When Rb2HgSe2 (space group Ibam) is calculated with DFT-HSE06, the calculated energy gap is 2.23 eV. We ran r2SCAN+U on Co2F7 (space group Cmcm) and found that its calculated energy gap is 1.21 eV. We ran an optimally tuned hybrid with spin-orbit coupling on Sc₂Hf₅O₁₃ (space group P1) and found that its calculated energy gap is 6.73 eV. We ran DFT-HSE06 on Li5Cu3S4 (space group P-43m) and found that its calculated energy gap is 2.87 eV. We ran DFT-HSE06 on LaSiP3 (space group P21/c) and found that its calculated energy gap is 1.27 eV. When SrLa₂F₈ (space group P4/mmm) is calculated with r2SCANh, the calculated energy gap is 8.60 eV. When AgReO₄ (space group I4₁/a) is calculated with r2SCANh, the calculated energy gap is 3.40 eV. When NaBF4 (space group P6422) is calculated with DFT-PBE, the calculated energy gap is 7.61 eV. We ran DFT-r2SCAN on Sc₂HfZr₂Pt₅ (space group Cmcm) and found that its calculated energy gap is 0.00 eV. We ran DFT-HSE06 on CsPdAuCl₆ (space group F-43m) and found that its calculated energy gap is 0.00 eV. We ran DFT-r2SCAN on Fe₄RuRh₃ (space group P4/mmm) and found that its calculated energy gap is 0.00 eV. We ran DFT-r2SCAN on defect-spinel Al₂S₃ (spin-unpolarized) and found that its calculated energy gap is 2.07 eV. As measured, Al2S3 (P61) has a band gap of 4.1 eV. When beta-NiUO₄ is calculated with r2SCAN+U, the calculated energy gap is 2.07 eV. When KH₂PO₂ (space group C2/c) is calculated with DFT-HSE06, the calculated energy gap is 6.73 eV. We ran r2SCAN+D4 on SiI2 (space group R-3) and found that its calculated energy gap is 2.35 eV. We ran r2SCAN+rVV10 on NaYSi₂O₄(OH)₄ (space group P2₁) and found that its calculated energy gap is 6.24 eV. When KCO₂F (space group Cm) is calculated with DFT-HSE06, the calculated energy gap is 7.05 eV. We ran DFT-HSE06 on BaH₂ (space group P4₂/mnm) and found that its calculated energy gap is 2.95 eV. We ran DFT-r2SCAN on FeCoP (space group P4₂/mmc) and found that its calculated energy gap is 0.00 eV. We ran DFT-r2SCAN on RbNbOF4 (space group C2) and found that its calculated energy gap is 5.18 eV. We ran DFT-HSE06 on Sr2CuGaO3S (space group P4/nmm) and found that its calculated energy gap is 2.06 eV. In experiments on Sr2CuGaO3S (P4/nmm), the band gap is 2.43 eV (powder, diffuse reflectance). When GaAl₃As₄ (space group P-4m2) is calculated with DFT-HSE06, the calculated energy gap is 2.06 eV. When Ga0.25Al0.75As (alloy, F-43m) is measured, the band gap is 2.0 eV (300 K, indirect, Schottky barrier photoresponse). We ran DFT-HSE06 on KLi(ClO4)2 (space group P-3) and found that its calculated energy gap is 8.08 eV. When L21 Ru₂TiSi is calculated with DFT-HSE06, the calculated energy gap is 0.73 eV. Experiment gives it a band gap of 0.24 eV (polycrystal). We ran DFT-r2SCAN on EuRhPd (space group P4122) and found that its calculated energy gap is 0.00 eV. When Li₂CaSiSe₄ (space group I-42m) is calculated with DFT-HSE06, the calculated energy gap is 2.71 eV. When Sr(OH)Br (space group C2/m) is calculated with DFT-HSE06, the calculated energy gap is 5.75 eV. When MgAg2Sn2 (space group P-3m1) is calculated with DFT-r2SCAN, the calculated energy gap is 0.00 eV. When MgCrO₂ (space group I4/mcm) is calculated with r2SCAN+U, the calculated energy gap is 2.22 eV. When Cs₂V₂Br₅F (space group Amm2) is calculated with r2SCAN+U, the calculated energy gap is 3.02 eV. We ran DFT-HSE06 on PtO₂ (space group C2/m) and found that its calculated energy gap is 2.15 eV. In the lab, PtO2 (P-3m1) shows a band gap of 1.3 eV (film, optical). We ran r2SCANh on Ca₆Sn₅Si₇O₃₀ (space group P-1) and found that its calculated energy gap is 5.21 eV.